Computed values

formula	symmetry	case	functional	average volume per atom [Å^3/atom]	experimental value
SiGeO4	P1	+0.5% biaxial strain in the (100) plane	MACE-MPA-0 (machine-learned potential)	14.1	-
cubic Hf$_{2}$RuRh	#225	-	r2SCAN meta-GGA	17.0	-
rhombohedral Cs$_{3}$PS$_{3}$	#160	+1.5% axial strain in the [1-100] direction	TM	32.7	-
cubic SrYAl$_{4}$	#216	-	r2SCAN+SOC	21.6	-
rhombohedral Zr$_{2}$VMo$_{2}$	#166	-	HSE06 hybrid DFT	17.4	-
IrPt3Si8	Pm-3m	-	MS-B86bl	15.7	-
tetragonal NaBa$_{4}$CuC$_{2}$O$_{10}$	#121	pressure: 3 GPa	GGA-PBEsol	13.7	-
rhombohedral HgZn$_{5}$S$_{4}$Te$_{2}$	#146	-	r2SCAN meta-GGA	23.4	-
NiAs-type PtSn	-	-	SOGGA	19.8	volume = 19.78 Å³/atom (diffraction)
CoPdSi2	Pmc21	-	HISS	12.7	-
rhombohedral Cs$_{3}$AuC$_{4}$N$_{4}$	#161	-	HISS+SOC	26.1	-
orthorhombic Cs$_{2}$Rb$_{2}$AuBr$_{3}$	#65	-	r2SCAN+D3(BJ)	44.2	-
orthorhombic Zn$_{2}$SnO$_{4}$	#55	-	rigid-ion Morse (force field)	11.4	-
Ni3Ga2Al	P4/mmm	-	optB86b-vdW	12.0	-
tetragonal SrMg$_{2}$H$_{6}$	#123	pressure: 4 GPa	MS2	11.7	-
tetragonal Zn$_{4}$S$_{3}$Te	#115	-	PBEsol+D3	21.1	-